First-principles data

compound, space group, system, method, remark, result, lab value
Cd3S5SeZn3, "Cm, #8", -, PBEsol, -, mean atomic volume 22 A^3/atom, -
O2SnSr, "Cmc21, #36", -, rVV10, -, mean atomic volume 18 A^3/atom, -
CsCl-type AgMg, -, at p = 4 GPa, EAM (force field), -, mean atomic volume 19 A^3/atom, AgMg (Pm-3m) at ambient pressure: volume = 18.00 Å³/atom (diffraction)
C2GeSi, "P3m1, #156", -, r²SCAN, doubtful: it includes the strain energy of another functional's geometry, E_form 0.0 eV atom⁻¹, -
Mo4SSe7, "Pm, #6", +2% axial strain in the [100] direction, vdW-DF-cx, -, theoretical smallest direct gap 1.224 eV, -
Al2Ga2N5Sc, "R3m, #160", -, PBEsol, -, mean atomic volume 12 A^3/atom, -
Cd5S4Se, "Cm, #8", -, Stillinger-Weber (force field), -, modulus of rigidity (Hill average) 39.25 GPa; VRH Young's modulus 96.52 GPa; Hill-averaged Poisson ratio 0.230; longitudinal sound speed in the polycrystalline material 4.714 km s⁻¹; transverse wave speed c_T in a polycrystalline solid 2.793 km s⁻¹; Debye temperature Θ_D from the average sound velocity 313.4 K, -
3R-MoSe2, -, +1% (0001) biaxial strain, LDA, -, mean atomic volume 20 A^3/atom, -
CdF2, "P42/mnm, #136", at p = 2.5 GPa, PET-OMAD-S+D3(BJ) (machine-learned potential), -, min. optical phonon freq. at Γ (imag. as negative) -77.26 cm⁻¹, -
HfOTe, "P-6m2, #187", in the unit cell of PtOTe, PBEsol, "doubtful: a control may not isolate what it is meant to, or may not be quite as described", density of states within about 0.2 eV of the Fermi energy 0.063 states/eV per atom, -
Au4BrN, "P-43m, #215", -, LDA, -, mean atomic volume 22 A^3/atom, -
Li2N2O3S3, "C2, #5", +1% axial strain in the [100] direction, r²SCAN, -, m_e* 1.97 m_e, -
N3Ti2Zr, "Immm, #71", -, r²SCAN, -, unit-cell edge length a 3.088 angstrom; b 4.383 angstrom; cell length c 9.274 angstrom; D_calc 6.059 g cm⁻³; average distance from each atom to its closest neighbor 2.136 angstrom; minimum first-shell distance around Zr 2.191 angstrom, -
NiAs-type MoN, -, -, PBEsol, -, mean atomic volume 10 A^3/atom, MoN (P63mc): volume = 10.01 Å³/atom (diffraction)
LaO3Y, "P-3m1, #164", -0.8% (0001) biaxial strain, LDA, -, unit-cell edge length a 3.722 angstrom; cell length c 11.78 angstrom; D_calc 6.482 g cm⁻³; average distance from each atom to its closest neighbor 2.307 angstrom; minimum first-shell distance around La 2.270 angstrom; maximum distance from La to its first-shell neighbors 2.629 angstrom, -
paraelectric LiNbO3, -, at p = 10 GPa, PBE, -, m_e* 0.59 m_e, -